Calculated properties

compound, symmetry, functional, volume per atom [Å³/atom], measured
La3AcTe2, "I4mm, No. 107", r2SCAN+rVV10, 32.9, -
Y3ScS2, "P4mm, No. 99", DFT (r2SCAN), 24.4, -
S3Cl2, "C2, No. 5", r2SCAN+rVV10, 27.6, -
B1 LaSe, -, DFT (r2SCAN), 28.5, volume = 27.82 Å³/atom (diffraction)
NaTa2Nb2O6, P4/mmm, r2SCAN+rVV10, 12.5, -
RbSn2I2F, "P-3m1, No. 164", r2SCAN+rVV10, 36.7, -
La2Cd17, "R-3m, No. 166", DFT (r2SCAN), 22.8, La2Cd17 (P63/mmc): volume = 22.81 Å³/atom (diffraction)
TeI, "R-3m, No. 166", optB86b-vdW, 36.4, TeI (P-1): volume = 38.50 Å³/atom (diffraction)
LiBe2BS4, "I-4, No. 82", DFT (r2SCAN), 14.5, -
LiNi2Ga3, P-3m1, DFT (r2SCAN), 12.2, -
Nb9C8, "P-31m, No. 162", DFT-PBEsol, 11.6, -
ThRuSb, "P-62m, No. 189", DFT (r2SCAN), 22.4, -
LiRuCuSi, P4/nmm, DFT-PBEsol, 11.8, -
Mo3Si4, I4/mmm, DFT (r2SCAN), 13.7, -
K3VSe4, "I-43m, No. 217", DFT (r2SCAN), 31.3, -
AgTiO2F, Ima2, optB86b-vdW, 11.7, -
NaCoZnH6, "P3m1, No. 156", DFT (r2SCAN), 11.7, -
zinc-blende GeC, F-43m, DFT (r2SCAN), 11.9, -
ZnHfF6, R-3, DFT (r2SCAN), 14.5, -
Al(SCN)S, "Pmn21, No. 31", r2SCAN+rVV10, 19.1, -
K2CuAs, "Cmcm, No. 63", DFT (r2SCAN), 27.8, -
ordered CsBr2.25Cl0.75, "R3m, No. 160", r2SCAN+rVV10, 34.5, -
NaPb3SbS5, P1, r2SCAN+rVV10, 25.3, -
KGeP, "P63mc, No. 186", r2SCAN+rVV10, 24.8, -